{"compound": "AlB2-type VB2", "method": "PET-OMat-S (machine-learned potential)", "elastic stiffness constant C44 [GPa]": 210.9, "Poisson's ratio (Voigt–Reuss–Hill average)": 0.170, "longitudinal sound speed in the polycrystalline material [km/s]": 10.70, "speed of sound (shear waves, polycrystal) [km/s]": 6.748, "Debye temperature from elastic wave velocities [K]": 1112, "lab value": "Debye temperature = 880 K"}
{"compound": "ordered Si0.5Ge0.5", "space_group": "#156", "method": "PET-OMat-S (machine-learned potential)", "elastic stiffness constant C44 [GPa]": 44.23}
{"compound": "ordered MgS0.2Te0.8", "space_group": "#160", "method": "PET-OMat-S (machine-learned potential)", "elastic stiffness constant C44 [GPa]": 10.15, "Poisson's ratio (Voigt–Reuss–Hill average)": 0.348, "longitudinal sound speed in the polycrystalline material [km/s]": 3.886, "speed of sound (shear waves, polycrystal) [km/s]": 1.876, "Debye temperature from elastic wave velocities [K]": 197.6}
{"compound": "WSSe", "space_group": "#164", "method": "PET-OMat-S+D3(BJ) (machine-learned potential)", "elastic stiffness constant C44 [GPa]": 14.12, "Poisson's ratio (Voigt–Reuss–Hill average)": 0.239}
{"compound": "NaCl-type LaTe", "method": "PBEsol", "elastic stiffness constant C44 [GPa]": 7.90, "Poisson's ratio (Voigt–Reuss–Hill average)": 0.333}
{"compound": "SnInAg2", "space_group": "#187", "method": "PET-MAD-S 1.6 (machine-learned potential)", "elastic stiffness constant C44 [GPa]": 6.26, "Poisson's ratio (Voigt–Reuss–Hill average)": 0.429, "longitudinal sound speed in the polycrystalline material [km/s]": 2.879, "speed of sound (shear waves, polycrystal) [km/s]": 1.012, "Debye temperature from elastic wave velocities [K]": 123.5}
{"compound": "w-BN", "space_group": "P63mc", "method": "GFN1-xTB (tight binding)", "elastic stiffness constant C44 [GPa]": 308.7, "Poisson's ratio (Voigt–Reuss–Hill average)": 0.145, "estimated Vickers hardness (empirical correlation) [GPa]": 54.53, "longitudinal sound speed in the polycrystalline material [km/s]": 15.79, "speed of sound (shear waves, polycrystal) [km/s]": 10.18, "Debye temperature from elastic wave velocities [K]": 1840, "lab value": "Knoop hardness = 3400 kgf/mm² (wurtzite), longitudinal speed of sound = 16000 m/s (wurtzite, orientational average, inelastic X-ray scattering), transverse speed of sound = 11.45 km/s (wurtzite, orientational average, inelastic X-ray scattering), Debye temperature = 1460 K (w-BN (wurtzite)); BN (cubic, F-43m): Poisson's ratio = 0.12"}
{"compound": "Zn2Ge", "space_group": "#225", "method": "r2SCAN", "elastic stiffness constant C44 [GPa]": 29.13, "Poisson's ratio (Voigt–Reuss–Hill average)": 0.367, "longitudinal sound speed in the polycrystalline material [km/s]": 4.020, "speed of sound (shear waves, polycrystal) [km/s]": 1.843, "Debye temperature from elastic wave velocities [K]": 237.5}
{"compound": "Hg3Cd3SSe5", "space_group": "#156", "method": "MACE-MPA-0+D3(BJ) (machine-learned potential)", "elastic stiffness constant C44 [GPa]": 9.07, "Poisson's ratio (Voigt–Reuss–Hill average)": 0.392, "longitudinal sound speed in the polycrystalline material [km/s]": 3.010, "speed of sound (shear waves, polycrystal) [km/s]": 1.266, "Debye temperature from elastic wave velocities [K]": 139.3}
{"compound": "VNbLi2O6", "space_group": "#146", "method": "SevenNet-l3i5 (machine-learned potential)", "elastic stiffness constant C44 [GPa]": 12.78, "Poisson's ratio (Voigt–Reuss–Hill average)": 0.330, "longitudinal sound speed in the polycrystalline material [km/s]": 5.370, "speed of sound (shear waves, polycrystal) [km/s]": 2.703, "Debye temperature from elastic wave velocities [K]": 405.9}
{"compound": "Sc2CdTe4", "space_group": "#82", "method": "SevenNet-l3i5 (machine-learned potential)", "elastic stiffness constant C44 [GPa]": 10.41, "Poisson's ratio (Voigt–Reuss–Hill average)": 0.332, "longitudinal sound speed in the polycrystalline material [km/s]": 2.657, "speed of sound (shear waves, polycrystal) [km/s]": 1.332, "Debye temperature from elastic wave velocities [K]": 132.6}
{"compound": "MgLiP", "space_group": "#129", "method": "PBEsol", "elastic stiffness constant C44 [GPa]": 58.72}
{"compound": "AlIn2As3", "space_group": "#156", "system": "in the In2AlSb3 lattice", "method": "PBEsol", "elastic stiffness constant C44 [GPa]": 21.41, "Poisson's ratio (Voigt–Reuss–Hill average)": 0.050, "longitudinal sound speed in the polycrystalline material [km/s]": 3.441, "speed of sound (shear waves, polycrystal) [km/s]": 2.369, "Debye temperature from elastic wave velocities [K]": 239.9}
{"compound": "delta′-NbN", "space_group": "P63/mmc", "system": "started as P63/mmc", "method": "PET-OMat-S (machine-learned potential)", "elastic stiffness constant C44 [GPa]": 178.0, "Poisson's ratio (Voigt–Reuss–Hill average)": 0.270, "longitudinal sound speed in the polycrystalline material [km/s]": 8.300, "speed of sound (shear waves, polycrystal) [km/s]": 4.660, "Debye temperature from elastic wave velocities [K]": 695.7, "lab value": "NbN (hexagonal epsilon-NbN, P63/mmc): Poisson's ratio = 0.272 (ceramic, 300 K, ultrasonic interferometry), longitudinal speed of sound = 8.77 km/s (ceramic, 300 K, ultrasonic interferometry), transverse speed of sound = 4.91 km/s (ceramic, 300 K, ultrasonic interferometry), Debye temperature = 738 K (ceramic, 300 K, from elastic constants, ultrasonic interferometry)"}
{"compound": "ordered HgSe0.25Te0.75", "space_group": "#115", "method": "MACE-MPA-0 (machine-learned potential)", "elastic stiffness constant C44 [GPa]": 20.59, "Poisson's ratio (Voigt–Reuss–Hill average)": 0.333, "longitudinal sound speed in the polycrystalline material [km/s]": 2.752, "speed of sound (shear waves, polycrystal) [km/s]": 1.377, "Debye temperature from elastic wave velocities [K]": 139.9}
{"compound": "MoTi4CN4", "space_group": "#160", "method": "PET-OMat-S (machine-learned potential)", "elastic stiffness constant C44 [GPa]": 151.4, "Poisson's ratio (Voigt–Reuss–Hill average)": 0.274, "longitudinal sound speed in the polycrystalline material [km/s]": 8.807, "speed of sound (shear waves, polycrystal) [km/s]": 4.915, "Debye temperature from elastic wave velocities [K]": 760.9}
{"compound": "HgSbSe2", "space_group": "#166", "method": "PBEsol", "elastic stiffness constant C44 [GPa]": -6.17}
{"compound": "ordered Ga0.5Al0.5Bi", "space_group": "#115", "method": "PET-MAD-S 1.6 (machine-learned potential)", "elastic stiffness constant C44 [GPa]": 31.00, "Poisson's ratio (Voigt–Reuss–Hill average)": 0.272, "longitudinal sound speed in the polycrystalline material [km/s]": 3.361, "speed of sound (shear waves, polycrystal) [km/s]": 1.882, "Debye temperature from elastic wave velocities [K]": 195.9}
{"compound": "BiCd2AsSe6", "space_group": "#157", "method": "PET-OMat-S (machine-learned potential)", "elastic stiffness constant C44 [GPa]": 2.89}
{"compound": "Ga2AlN2Sb", "space_group": "P3m1", "method": "MACE-MPA-0 (machine-learned potential)", "elastic stiffness constant C44 [GPa]": 12.07, "Poisson's ratio (Voigt–Reuss–Hill average)": 0.309, "longitudinal sound speed in the polycrystalline material [km/s]": 4.447, "speed of sound (shear waves, polycrystal) [km/s]": 2.339, "Debye temperature from elastic wave velocities [K]": 305.5}
{"compound": "Nb5TaTiN7", "space_group": "#107", "method": "PET-OMat-S (machine-learned potential)", "elastic stiffness constant C44 [GPa]": 59.00, "Poisson's ratio (Voigt–Reuss–Hill average)": 0.330, "longitudinal sound speed in the polycrystalline material [km/s]": 7.154, "speed of sound (shear waves, polycrystal) [km/s]": 3.607, "Debye temperature from elastic wave velocities [K]": 544.3}
{"compound": "SnNbBa2O6", "space_group": "#123", "method": "SevenNet-0 (machine-learned potential)", "elastic stiffness constant C44 [GPa]": 64.78}
{"compound": "AlSc3O6", "space_group": "#146", "method": "MACE-MPA-0 (machine-learned potential)", "elastic stiffness constant C44 [GPa]": 90.77, "Poisson's ratio (Voigt–Reuss–Hill average)": 0.284, "longitudinal sound speed in the polycrystalline material [km/s]": 8.768, "speed of sound (shear waves, polycrystal) [km/s]": 4.817, "Debye temperature from elastic wave velocities [K]": 717.5}
{"compound": "δ-WN", "space_group": "#187", "method": "CHGNet 0.3.0 (machine-learned potential)", "elastic stiffness constant C44 [GPa]": 69.87, "Poisson's ratio (Voigt–Reuss–Hill average)": 0.401, "longitudinal sound speed in the polycrystalline material [km/s]": 5.254, "speed of sound (shear waves, polycrystal) [km/s]": 2.138, "Debye temperature from elastic wave velocities [K]": 330.2}
{"compound": "In8P3NAs4", "space_group": "R3m", "method": "PBEsol", "remark": "doubtful", "elastic stiffness constant C44 [GPa]": 24.24, "Poisson's ratio (Voigt–Reuss–Hill average)": 0.306, "estimated Vickers hardness (empirical correlation) [GPa]": 4.283, "longitudinal sound speed in the polycrystalline material [km/s]": 4.323, "speed of sound (shear waves, polycrystal) [km/s]": 2.284, "Debye temperature from elastic wave velocities [K]": 258.9}
{"compound": "ordered ZnSn0.5Ge0.5O3", "space_group": "#146", "method": "MACE-MPA-0 (machine-learned potential)", "elastic stiffness constant C44 [GPa]": 20.57, "Poisson's ratio (Voigt–Reuss–Hill average)": 0.375, "longitudinal sound speed in the polycrystalline material [km/s]": 5.695, "speed of sound (shear waves, polycrystal) [km/s]": 2.549, "Debye temperature from elastic wave velocities [K]": 383.4}
{"compound": "Al2ScLaO6", "space_group": "#123", "method": "MACE-MPA-0+D3(BJ) (machine-learned potential)", "elastic stiffness constant C44 [GPa]": 104.5}
{"compound": "HfSiC2", "space_group": "#186", "method": "PET-OMat-S (machine-learned potential)", "elastic stiffness constant C44 [GPa]": 27.40, "Poisson's ratio (Voigt–Reuss–Hill average)": 0.342, "longitudinal sound speed in the polycrystalline material [km/s]": 5.731, "speed of sound (shear waves, polycrystal) [km/s]": 2.811, "Debye temperature from elastic wave velocities [K]": 396.1}
{"compound": "YSc2Ga2N5", "space_group": "R-3m", "method": "MACE-MPA-0 (machine-learned potential)", "elastic stiffness constant C44 [GPa]": 77.04, "Poisson's ratio (Voigt–Reuss–Hill average)": 0.303, "longitudinal sound speed in the polycrystalline material [km/s]": 7.170, "speed of sound (shear waves, polycrystal) [km/s]": 3.811, "Debye temperature from elastic wave velocities [K]": 564.1}
{"compound": "Na3LiI4", "space_group": "P-43m", "method": "vdW-DF", "elastic stiffness constant C44 [GPa]": 4.62}
{"compound": "Al2MgS2Se2", "space_group": "#166", "method": "MACE-MPA-0+D3(BJ) (machine-learned potential)", "elastic stiffness constant C44 [GPa]": 16.96, "Poisson's ratio (Voigt–Reuss–Hill average)": 0.294}
{"compound": "GaBiN2", "space_group": "#166", "method": "PET-MAD-S 1.6 (machine-learned potential)", "elastic stiffness constant C44 [GPa]": 69.25, "Poisson's ratio (Voigt–Reuss–Hill average)": 0.373, "longitudinal sound speed in the polycrystalline material [km/s]": 4.988, "speed of sound (shear waves, polycrystal) [km/s]": 2.244, "Debye temperature from elastic wave velocities [K]": 322.2}